{"formula": "Ga2Al3P3As2", "sg": "R3m", "case": "-0.5% biaxial strain in the (0001) plane", "xc": "r²SCAN", "lattice parameter a [angstrom]": 3.906, "c-axis length [angstrom]": 48.18, "density [g/cm3]": 3.625, "avg. NN distance rNN [angstrom]": 2.385, "shortest P–neighbor distance in the first coordination shell [angstrom]": 2.364, "longest P bond length in the first coordination shell [angstrom]": 2.384}
{"formula": "CsRbIn2O2", "sg": "Cm", "xc": "r²SCAN", "lattice parameter a [angstrom]": 14.14, "unit-cell edge length b [angstrom]": 3.592, "c-axis length [angstrom]": 6.564, "density [g/cm3]": 4.978, "avg. NN distance rNN [angstrom]": 2.464, "lattice angle β of the conventional cell [°]": 106.2}
{"formula": "AlBAsSb", "sg": "R3m", "xc": "r²SCAN", "lattice parameter a [angstrom]": 3.870, "c-axis length [angstrom]": 19.67, "density [g/cm3]": 4.577, "avg. NN distance rNN [angstrom]": 2.331}
{"formula": "MnFe₂Ge₃", "sg": "Cmmm", "xc": "r²SCAN", "lattice parameter a [angstrom]": 4.986, "unit-cell edge length b [angstrom]": 8.684, "c-axis length [angstrom]": 4.102, "density [g/cm3]": 7.189, "avg. NN distance rNN [angstrom]": 2.496}
{"formula": "MgCdSe₂", "sg": "P4̄m2", "xc": "r²SCAN", "lattice parameter a [angstrom]": 4.279, "c-axis length [angstrom]": 6.007, "density [g/cm3]": 4.449, "avg. NN distance rNN [angstrom]": 2.594, "shortest Se–neighbor distance in the first coordination shell [angstrom]": 2.573, "longest Se bond length in the first coordination shell [angstrom]": 2.656}
{"formula": "delafossite YCuO2", "sg": "R-3m", "case": "+1.6% biaxial strain in the (0001) plane", "xc": "GGA-PBEsol", "lattice parameter a [angstrom]": 3.568, "c-axis length [angstrom]": 16.76, "density [g/cm3]": 4.974, "avg. NN distance rNN [angstrom]": 1.924, "shortest Cu–neighbor distance in the first coordination shell [angstrom]": 1.804, "longest Cu bond length in the first coordination shell [angstrom]": 1.804, "measured": "unstrained YCuO2 (delafossite, R-3m): a = 3.533, c = 17.136 Å"}
{"formula": "PdNO₂Br₆", "sg": "Cmmm", "case": "pressurized to 1.5 GPa", "xc": "r²SCAN+D3(BJ)", "lattice parameter a [angstrom]": 7.864, "unit-cell edge length b [angstrom]": 8.884, "c-axis length [angstrom]": 6.806, "density [g/cm3]": 4.413, "avg. NN distance rNN [angstrom]": 2.058, "mean radius of the first coordination shell around the bromine site [angstrom]": 2.458}
{"formula": "Ge3BiGaTe6", "sg": "R3m", "xc": "r²SCAN+rVV10", "lattice parameter a [angstrom]": 4.150, "c-axis length [angstrom]": 63.30, "density [g/cm3]": 6.659, "avg. NN distance rNN [angstrom]": 2.862}
{"formula": "NbCo₅", "sg": "Cmmm", "xc": "r²SCAN", "lattice parameter a [angstrom]": 3.558, "unit-cell edge length b [angstrom]": 11.03, "c-axis length [angstrom]": 3.577, "density [g/cm3]": 9.172, "avg. NN distance rNN [angstrom]": 2.458, "average distance d_avg from Nb to the 12 nearest atoms [angstrom]": 2.594}
{"formula": "SmNi2P2", "sg": "Fmmm", "case": "+2% biaxial strain in the (001) plane", "xc": "GGA-PBEsol", "lattice parameter a [angstrom]": 5.578, "unit-cell edge length b [angstrom]": 5.585, "c-axis length [angstrom]": 9.239, "density [g/cm3]": 7.608, "avg. NN distance rNN [angstrom]": 2.426, "shortest Ni–neighbor distance in the first coordination shell [angstrom]": 2.276}
{"formula": "Cs₂BaCaZnSe₄", "sg": "Cm", "case": "(010) in-plane biaxial strain of +2%", "xc": "r²SCAN", "lattice parameter a [angstrom]": 18.17, "unit-cell edge length b [angstrom]": 4.493, "c-axis length [angstrom]": 8.808, "density [g/cm3]": 4.036, "avg. NN distance rNN [angstrom]": 2.920, "shortest Ca–neighbor distance in the first coordination shell [angstrom]": 2.775}
{"formula": "MgAl₂O₄ spinel", "case": "-3% uniaxial strain parallel to [111]", "xc": "r²SCAN", "lattice parameter a [angstrom]": 8.032, "density [g/cm3]": 3.650, "avg. NN distance rNN [angstrom]": 1.902, "shortest Mg–neighbor distance in the first coordination shell [angstrom]": 1.904, "longest Mg bond length in the first coordination shell [angstrom]": 1.932, "mean ε_trans [%]": 0.625, "measured": "unstrained MgAl2O4 (spinel, Fd-3m): a = 8.08 Å (299 K, X-ray diffraction), density 3.578 g/cm³ (71.7 wt% Al2O3)"}
{"formula": "CdZnSn₂Sb₄", "sg": "I4̄", "case": "pressurized to 4.5 GPa", "xc": "r²SCAN", "lattice parameter a [angstrom]": 6.255, "c-axis length [angstrom]": 12.51, "density [g/cm3]": 6.120, "avg. NN distance rNN [angstrom]": 2.644}
{"formula": "BeCdSi₂As₄", "sg": "I4̄", "case": "-1.5% uniaxial strain parallel to [001]", "xc": "HSE", "lattice parameter a [angstrom]": 5.618, "c-axis length [angstrom]": 10.76, "density [g/cm3]": 4.667, "avg. NN distance rNN [angstrom]": 2.353, "shortest Si–neighbor distance in the first coordination shell [angstrom]": 2.350, "longest Si bond length in the first coordination shell [angstrom]": 2.382}
{"formula": "LaYV₂O₈", "sg": "I4̄m2", "case": "pressurized to 9 GPa", "xc": "r²SCAN", "lattice parameter a [angstrom]": 7.126, "c-axis length [angstrom]": 6.328, "density [g/cm3]": 4.729, "avg. NN distance rNN [angstrom]": 1.798, "shortest La–neighbor distance in the first coordination shell [angstrom]": 2.340, "longest La bond length in the first coordination shell [angstrom]": 2.511}
{"formula": "Zr6PtSb2", "sg": "P-62m", "xc": "r²SCAN", "lattice parameter a [angstrom]": 7.849, "c-axis length [angstrom]": 3.715, "density [g/cm3]": 8.260, "avg. NN distance rNN [angstrom]": 2.875, "shortest Sb–neighbor distance in the first coordination shell [angstrom]": 2.996, "longest Sb bond length in the first coordination shell [angstrom]": 3.022}
{"formula": "In2Al2N3P", "sg": "Cm", "case": "+0.5% uniaxial strain along [001]", "xc": "r²SCAN", "lattice parameter a [angstrom]": 12.73, "unit-cell edge length b [angstrom]": 3.501, "c-axis length [angstrom]": 6.069, "density [g/cm3]": 4.890, "avg. NN distance rNN [angstrom]": 2.021, "shortest P–neighbor distance in the first coordination shell [angstrom]": 2.269}
{"formula": "CuPt-ordered Ga2AsSb", "sg": "R3m", "case": "+3% biaxial strain in the (0001) plane", "xc": "r²SCAN", "lattice parameter a [angstrom]": 4.303, "c-axis length [angstrom]": 20.22, "density [g/cm3]": 5.164, "avg. NN distance rNN [angstrom]": 2.537, "shortest As–neighbor distance in the first coordination shell [angstrom]": 2.460, "longest As bond length in the first coordination shell [angstrom]": 2.589}
{"formula": "pyroxene-type BiGaO₃", "case": "+1.2% uniaxial strain parallel to [001]", "xc": "r²SCAN", "lattice parameter a [angstrom]": 5.426, "unit-cell edge length b [angstrom]": 5.116, "c-axis length [angstrom]": 10.09, "density [g/cm3]": 7.749, "avg. NN distance rNN [angstrom]": 1.918, "shortest Ga–neighbor distance in the first coordination shell [angstrom]": 1.848, "measured": "BiGaO3 (Pcca): a = 5.416, b = 5.133, c = 9.937 Å (time-of-flight neutron powder diffraction, on the paper's own axes)"}
{"formula": "Ba₂N₂Br", "sg": "C2/c", "xc": "r²SCAN", "lattice parameter a [angstrom]": 16.09, "unit-cell edge length b [angstrom]": 4.382, "c-axis length [angstrom]": 7.230, "density [g/cm3]": 5.077, "avg. NN distance rNN [angstrom]": 2.215, "lattice angle β of the conventional cell [°]": 100.9}
{"formula": "Tl₂GeS", "sg": "I4̄2d", "xc": "r²SCAN", "lattice parameter a [angstrom]": 6.168, "c-axis length [angstrom]": 12.77, "density [g/cm3]": 7.022, "avg. NN distance rNN [angstrom]": 2.682}
{"formula": "BeCu₂GeTe₄", "sg": "I4̄", "xc": "r²SCAN", "lattice parameter a [angstrom]": 5.926, "c-axis length [angstrom]": 11.67, "density [g/cm3]": 5.828, "avg. NN distance rNN [angstrom]": 2.505, "average distance d_avg from Te to the 4 nearest atoms [angstrom]": 2.555}
{"formula": "Mn₃Ir", "sg": "Pm3̄m", "xc": "r²SCAN", "lattice parameter a [angstrom]": 3.912, "density [g/cm3]": 9.903, "avg. NN distance rNN [angstrom]": 2.766, "measured": "a = 3.78 Å (L12 (AuCu3 type)), density 11070 kg/m³, or 11.07 g/cm³ (L12 (AuCu3 type))"}
{"formula": "ZrMoN", "sg": "P4/nmm", "case": "-1% uniaxial strain parallel to [110]", "xc": "r²SCAN", "lattice parameter a [angstrom]": 3.204, "c-axis length [angstrom]": 7.827, "density [g/cm3]": 8.317, "avg. NN distance rNN [angstrom]": 2.221, "shortest Mo–neighbor distance in the first coordination shell [angstrom]": 2.202, "longest Mo bond length in the first coordination shell [angstrom]": 2.202}